Simulation summary

According to TASK, vanadium(III) oxychloride [Pmmn] (cell and atomic positions from r²SCAN+U+rVV10) has a theoretical band gap of 0.62 eV. In the lab, VOCl (Pmmn) shows a band gap of 2.0 eV.
At the B3LYP level, tetraindium tritelluride [Pnnm] (structure from r2SCAN with the rVV10 vdW correction) shows a theoretical band gap of 0.83 eV. In the lab, it shows a band gap of 0.48 eV (In4Se3 type, orthorhombic, direct).
At the hybrid DFT (HSE06) level, Bi6 Cu3 I1 S10 [Pnma] (structure relaxed at the r²SCAN level) shows a theoretical band gap of 1.38 eV.
According to r2SCANh, Cd1 I6 Tl4 [P4/mnc] (structure from r2SCAN with the rVV10 vdW correction) has a theoretical band gap of 2.82 eV. Measurements on it find an optical gap of 2.8 eV (at an unstated temperature).